First-principles data

Compound  Symmetry  Case  Functional  Remark  Result  measured
CdAl  R-3m  -  PBEsol  doubtful  ⟨vF⟩ 14.59 10⁵ m/s  -
hafnium mononitride (HfN)  P63/mmc  under an applied pressure of 5 GPa  LAK  doubtful  ⟨vF⟩ 5.245 10⁵ m/s  -
CdCl2-type cobalt dichloride  -  uniaxial strain ∥ [11-20]: -0.8%  vdW-DF-cx  -  cell volume per atom 19 A^3/atom  unstrained CoCl2 (R-3m): volume 21.09 Å³/atom (diffraction)
ScY2N3  P-3m1  -  MACE-MPA-0 (machine-learned potential)  -  Hill shear modulus 133.1 GPa; Young's modulus E in the Hill approximation 318.1 GPa; elastic tensor component C11 346.9 GPa; elastic tensor component C12 85.94 GPa; elastic tensor component C13 81.82 GPa; elastic tensor component C33 369.3 GPa  -
Ba2Hf2P3I3  P-6m2  -  PBE  -  cell volume per atom 34 A^3/atom  -
GaAlNAs  P3m1  -  SCAN  -  mean density of states in a window of roughly ±0.2 eV centred on EF 0.094 states/eV per atom  -
CdZnO2  R3m  -  PBE  without LO-TO splitting  highest Γ-point phonon frequency 511 cm⁻¹  -
Cd2SSe  Cm  -  PBE  -  calculated smallest direct gap 0.796 eV  -
1T-titanium(IV) selenide  -  under an applied pressure of 4.5 GPa  optB88-vdW  -  mean density of states in a window of roughly ±0.2 eV centred on EF 0.283 states/eV per atom; ⟨vF⟩ 3.817 10⁵ m/s  -
cubic lead zirconium oxide  -  -  PET-MAD-S 1.6 (machine-learned potential)  -  Hill shear modulus 83.93 GPa; Young's modulus E in the Hill approximation 216.1 GPa; elastic tensor component C11 325.0 GPa; elastic tensor component C12 91.25 GPa; elastic tensor component C44 67.07 GPa  C11 180.3 GPa (cubic perovskite, single crystal, paraelectric phase, softened close to the antiferroelectric transition temperature, Brillouin light scattering), C44 62.6 GPa (cubic perovskite, single crystal, paraelectric phase, close to the antiferroelectric transition temperature, Brillouin light scattering)
Li3CuF6  P21/c  -  PBE  -  E_f -2.3 eV atom⁻¹  -
Ga2SbAs  C2/m  -  revPBE  -  cell volume per atom 29 A^3/atom  -
MgZnO2  R-3m  under biaxial strain of -1.5% in the (0001) plane  BLYP  -  cell volume per atom 10 A^3/atom  -
Y3BiO4Se2  Amm2  under biaxial strain of +0.5% in the (010) plane  PBEsol  -  calculated E_gap 1.7 eV  -
zircon gadolinium orthovanadate  -  -  LAK  -  hole effective mass mh* harmonically averaged over directions 5.565 m0; largest single-site spin moment (m_max) 6.702 μ_B  -
Al2AsP  P21/m  -  HSE06@PBE  -  calculated E_gap 0.9 eV  -